{"compound": "Cs3RbAu2P2", "space_group": "Pm", "system": "(001) plane strained biaxially by +1.5%", "method": "r2SCAN", "remark": "doubtful", "mean electronic relative permittivity": 6.152, "long-wavelength refractive index (mean over directions)": 2.480}
{"compound": "Ti2AlC", "space_group": "R-3m", "method": "HSE06", "density of states within about 0.2 eV of the Fermi level [states/eV per atom]": 0.238, "mean Fermi velocity [10⁵ m/s]": 5.701}
{"compound": "KPd2P2", "space_group": "I4/mmm", "method": "HSE06", "calculated band gap [eV]": 0.00}
{"compound": "LaGeS", "space_group": "P4/nmm", "method": "r2SCAN", "formation energy [eV per atom]": -1.56}
{"compound": "Cd5SSe3Te", "space_group": "R3m", "method": "r2SCAN", "remark": "without LO-TO splitting", "highest zone-center phonon [cm⁻¹]": 275}
{"compound": "LiBeP", "space_group": "F-43m", "method": "PBEsol", "hole mass (harmonic mean over directions) [m_e]": 0.262, "shear modulus (Hill average) [GPa]": 61.89, "Young's modulus (Hill average) [GPa]": 147.3, "elastic constant C11 [GPa]": 167.2, "elastic constant C12 [GPa]": 35.15}
{"compound": "Sc2CuAgSe4", "space_group": "Cm", "system": "pressure: 1.5 GPa", "method": "r2SCAN", "remark": "doubtful", "static dielectric constant": 18.0}
{"compound": "TaZrVN3", "space_group": "P-6", "method": "r2SCAN", "density of states within about 0.2 eV of the Fermi level [states/eV per atom]": 0.355, "Drude plasma energy (mean over directions) [eV]": 3.194, "Drude plasma energy (in the basal plane) [eV]": 2.922, "Drude plasma energy (along c) [eV]": 3.678, "resistivity times mean free path, ρλ (mean over directions) [10⁻¹⁶ Ω m²]": 19.56, "resistivity times mean free path, ρλ (in the basal plane) [10⁻¹⁶ Ω m²]": 25.17}
{"compound": "Ca2PdAuP2", "space_group": "P-6m2", "method": "MS1", "formation energy [eV per atom]": -0.98}
{"compound": "Sr2YScPt4Zn2", "space_group": "C222", "method": "r2SCAN", "mean distance from Y to its 8 nearest neighbours [Å]": 2.896}
{"compound": "eta-Ti3N2", "space_group": "R-3m", "method": "r2SCAN", "density of states within about 0.2 eV of the Fermi level [states/eV per atom]": 0.406}
{"compound": "AgCuGa4", "space_group": "P4/mmm", "method": "HSE12s", "calculated band gap [eV]": 0.00}
{"compound": "Ba2SiGeO6", "space_group": "P21", "method": "LDA", "calculated smallest direct gap [eV]": 4.067}
{"compound": "K2AlInTe4", "space_group": "I-42m", "method": "r2SCAN", "volume [Å³ per atom]": 34.0}
{"compound": "Mg4ZnCdAs4", "space_group": "Cm", "method": "PBEsol", "transverse speed of sound in a polycrystal [km/s]": 2.087, "elastic Debye temperature [K]": 255.0}
{"compound": "InAlS3", "space_group": "C2/m", "method": "BEEF-vdW", "formation energy [eV per atom]": -0.81}
{"compound": "Sr2CdO3", "space_group": "I4/mmm", "method": "LDA (VWN)", "calculated smallest direct gap [eV]": 1.757}
{"compound": "cubic AlAs", "system": "(110) plane strained biaxially by -0.75%", "experiment": "unstrained AlAs (F-43m): volume = 22.67 Å³/atom (diffraction)", "method": "LDA", "volume [Å³ per atom]": 22.3}
{"compound": "cubic perovskite RbMgCl3", "system": "ε_biax = +1% in the (110) plane, all other strains zero", "method": "AK13", "mean electronic relative permittivity": 2.359, "long-wavelength refractive index (mean over directions)": 1.536}
{"compound": "CSi9", "space_group": "I-4", "method": "B1WC", "calculated band gap [eV]": 1.48}
{"compound": "Ti2Sn", "space_group": "P63/mmc", "method": "optB86b-vdW+SOC", "remark": "doubtful", "density of states within about 0.2 eV of the Fermi level [states/eV per atom]": 0.591}
{"compound": "Ba2SrRuO6", "space_group": "I4/m", "method": "HSE06", "remark": "not the ground state; doubtful", "calculated band gap [eV]": 0.69}
{"compound": "In2Ga2NSb3", "space_group": "P3m1", "method": "r2SCAN", "remark": "without LO-TO splitting", "highest zone-center phonon [cm⁻¹]": 508}
{"compound": "Rb2PtSe2", "space_group": "Immm", "system": "ε_biax = +3.6% in the (100) plane, all other strains zero", "method": "r2SCAN", "lowest optical phonon at the zone centre (negative if imaginary) [cm⁻¹]": 44.10, "mean electronic relative permittivity": 5.188, "long-wavelength refractive index (mean over directions)": 2.278}
{"compound": "Mg2TiO4", "space_group": "Pbam", "experiment": "Mg2TiO4 (cubic, Fd-3m): density = 3.52 g/cm³", "method": "HSE06", "density [g/cm³]": 3.754, "mean distance to the nearest neighbour [Å]": 1.978, "lattice constant a [Å]": 5.082, "lattice constant b [Å]": 9.515, "lattice constant c [Å]": 2.936, "shortest distance from Ti to another atom [Å]": 1.958}
{"compound": "Hf2CN", "space_group": "Pnnm", "method": "PBEsol", "volume [Å³ per atom]": 11.9}
{"compound": "NaAg2GaCl6", "space_group": "R3", "method": "PBEsol", "shear modulus (Hill average) [GPa]": 8.79, "Young's modulus (Hill average) [GPa]": 24.30, "elastic constant C11 [GPa]": 54.02, "elastic constant C12 [GPa]": 35.81, "elastic constant C13 [GPa]": 24.55}
{"compound": "In2Ga3P3As2", "space_group": "R3m", "method": "PBEsol", "lowest optical phonon at the zone centre (negative if imaginary) [cm⁻¹]": 37.02}
{"compound": "Al7P2As3Sb2", "space_group": "R3m", "method": "PBE0-1/3", "calculated band gap [eV]": 2.06}
{"compound": "Sb2Ga2PAs3", "space_group": "Pmm2", "method": "r2SCAN", "lowest optical phonon at the zone centre (negative if imaginary) [cm⁻¹]": -78.72}
{"compound": "Ni2Ga2Sn", "space_group": "P-3m1", "method": "r2SCAN", "lowest optical phonon at the zone centre (negative if imaginary) [cm⁻¹]": 95.26}
{"compound": "ScInN2", "space_group": "P-4m2", "system": "uniaxially strained by +1.5% along [001], zero transverse strain", "method": "SevenNet-l3i5 (machine-learned potential)", "energy relative to the unstrained cell [meV/atom]": 1.664, "uniaxial stress, positive in tension [GPa]": 2.323}